IrCu$_2$Nb in P4/mmm, with the lattice vectors of NbRu$_2$Ir
functional: DFT-PBEsol
room-temperature resistivity: 39.7 uOhm cm

α-scandium, at 3 GPa
functional: DFT-PBEsol
room-temperature resistivity: 39.8 uOhm cm
experiment: Sc (hexagonal close packed, P63/mmc) at ambient pressure: resistivity = 61 μΩ cm (293 K)

CdI2-type palladium ditelluride, -2.4% (0001) biaxial strain
functional: DFT-PBEsol
room-temperature resistivity: 17.5 uOhm cm
experiment: unstrained PdTe2 (CdI2 type, P-3m1): resistivity = 60 μΩ cm (ceramic, 300 K, electrical resistivity)

InTi$_2$C MAX phase
functional: DFT-r2SCAN
room-temperature resistivity: 11.9 uOhm cm
experiment: resistivity = 20 μΩ cm (300 K)

sudburyite (PdSb) in P63/mmc
functional: DFT-PBEsol
room-temperature resistivity: 14.5 uOhm cm

alpha-Ta2C in P-3m1, -1.2% biaxial strain in the (0001) plane
functional: DFT-PBEsol
room-temperature resistivity: 14.3 uOhm cm
experiment: unstrained Ta2C (P-3m1): resistivity = 49 μΩ cm (293 K)

aluminum
functional: DFT-PBEsol
room-temperature resistivity: 2.3 uOhm cm
experiment: resistivity = 2.8 μΩ cm (293 K)

CrB-type niobium monoboride, +2.25% shear, axes [010] and [001]
functional: DFT-PBEsol
room-temperature resistivity: 9.0 uOhm cm
experiment: unstrained NbB (CrB type, Cmcm): resistivity = 64.5 μΩ cm (298 K)

hcp Zn in P63/mmc, +1.2% biaxial strain in the (0001) plane
functional: DFT-PBEsol
room-temperature resistivity: 6.1 uOhm cm
experiment: unstrained Zn (P63/mmc): resistivity = 5.99 μΩ cm (293 K)

IrCu in P-3m1, with the lattice vectors of RuIr
functional: DFT-PBEsol
room-temperature resistivity: 13.4 uOhm cm

Ta$_2$TiN$_3$ in P-6m2
functional: DFT-PBEsol
room-temperature resistivity: 28.4 uOhm cm

MoWNb in I4mm
functional: DFT-PBEsol
room-temperature resistivity: 3.8 uOhm cm

hexagonal niobium diboride, +2% (11-20) biaxial strain
functional: DFT-r2SCAN
room-temperature resistivity: 12.2 uOhm cm
experiment: unstrained NbB2 (P6/mmm): resistivity = 12 μΩ cm (295 K, handbook value)

AlB2-type zirconium diboride, at 2.5 GPa
functional: DFT-r2SCAN
room-temperature resistivity: 5.0 uOhm cm
experiment: ZrB2 (AlB2-type hexagonal, P6/mmm) at ambient pressure: resistivity = 10 μΩ cm (ceramic, 300 K, four-probe ac resistivity)

fluorite-type In$_2$Au, +1% (111) biaxial strain
functional: DFT-r2SCAN
room-temperature resistivity: 8.3 uOhm cm
experiment: unstrained In2Au (Fm-3m): resistivity = 6.3 μΩ cm (273 K)

VZrN in P4/nmm
functional: DFT-r2SCAN
room-temperature resistivity: 13.6 uOhm cm